Q: What does DFT-r2SCAN give for Ni4CuSn2Sb in #139?
A: The E_form is 0.3 eV per atom.

Task: estimate the DFT-r2SCAN result for Hg5Se4Te in P3m1 (-1% uniaxial strain along [0001]).
Answer: mean transverse strain ε_trans 0.308 %

Experimentally, unstrained MoSi2 (C11b, I4/mmm) has a refractive index of 4.778 (single crystal, at 1239.8 nm, in the basal plane, ellipsometry).
Q: What does DFT-r2SCAN give for moly disilicide in #181 (on the lattice of TaSi2)?
A: The photon energy at which the absorption coefficient reaches 10 μm⁻¹ is 1.096 eV, the spectral reflectance at 589 nm is 53.72 %, the refractive index n (λ = 589 nm) is 4.924, the extinction coefficient at 589 nm is 2.733, the refractive index n (λ = 193 nm) is 2.270 and the extinction coefficient at 193 nm is 3.718.

Task: estimate the SG4 result for BaLa2SnO6 in R-3.
Answer: Debye temperature Θ_D from the average sound velocity 327.0 K

Task: estimate the r2SCAN+D3(BJ) result for TiPt2S2Se4 in #156.
Answer: E_form -0.8 eV per atom

Q: What does DFT-PBEsol give for Ge5SSe4 in #87?
A: The E_form is -0.3 eV per atom.

Q: What does vdW-DF-C09 give for Na2Hg2AsP in P-4m2 (remark: doubtful: it includes the strain energy of another functional's geometry)?
A: The E_form is -0.3 eV per atom.

Q: What does DFT-r2SCAN give for Ti2V2CN3 in #65 (+3.6% uniaxial strain along [001])?
A: The longest Ti bond length in the first coordination shell is 2.126 Å and the mean transverse strain ε_trans is -0.764 %.

Task: estimate the r2SCAN+rVV10 result for VTe2 in P-6m2 (on the lattice of MoTe2).
Answer: largest on-site spin moment 1.195 Bohr magnetons

Q: What does rVV10 give for CS14 in #166 (+3% biaxial strain in the (0001) plane)?
A: The computed smallest valence-to-conduction band gap at the same k-point is 2.156 eV.

Q: What does SevenNet-l3i5 (machine-learned potential) give for Sr3Sc2Cr2As2O5 in #139?
A: The lowest zone-center optical phonon frequency (negative if imaginary) is -50.24 cm^-1.

Task: estimate the PET-MAD-S 1.6 (machine-learned potential) result for Co4AsP3Te4 in #8.
Answer: bulk modulus 119 GPa

Q: What does rev-vdW-DF2 give for BaHfP2 in #166 (remark: doubtful: it includes the strain energy of another functional's geometry)?
A: The E_form is -1.2 eV per atom.

Task: estimate the PET-OMat-S (machine-learned potential) result for Mg3La3Pt2Zn in #189.
Answer: cell volume per atom 24 Å³ per atom

Q: What does DFT-PBEsol give for MgCrCo2B4 in #47?
A: The E_form is -0.4 eV per atom.

Task: estimate the DFT-PBEsol result for Sr2NiO4 in #227.
Answer: cell volume per atom 15 Å³ per atom

Q: What does DFT-PBEsol give for LaYNi4Ga2 in #187?
A: The cell volume per atom is 17 Å³ per atom.

Task: estimate the PBEsol+SOC result for In3Se in I4/mmm.
Answer: computed electronic band gap 0.0 eV

Task: estimate the DFT-r2SCAN result for HfNb6P4 in #187.
Answer: DOS within ~0.4 eV of E_F 0.683 states/eV per atom

Measurements on C30H12O4 (P-1) find an optical gap of 2.2 eV (film, UV-vis absorption onset).
Q: What does Hartree-Fock give for C30H12O4 in #2 (at 8 GPa)?
A: The computed electronic band gap is 5.8 eV.

Task: estimate the DFT-PBEsol result for In5GaAl2Sb8 in #8 (+2% biaxial strain in the (001) plane).
Answer: cell volume per atom 26 Å³ per atom

Task: estimate the HSE06+D3 result for C3H5N9 in P-1 (+2% biaxial strain in the (001) plane).
Answer: computed smallest valence-to-conduction band gap at the same k-point 4.820 eV, E_strain 0.627 meV/atom and mean in-plane stress (negative in compression) 0.766 GPa

Q: What does TM give for Ni3Mg in I4/mmm (on the lattice of Pd3Mg)?
A: The magnetic moment is 0.4 μ_B/atom.

Task: estimate the HSE06+BSE result for elemental nitrogen in #194 (at 1.5 GPa).
Answer: median of the optical transition energies 12.62 eV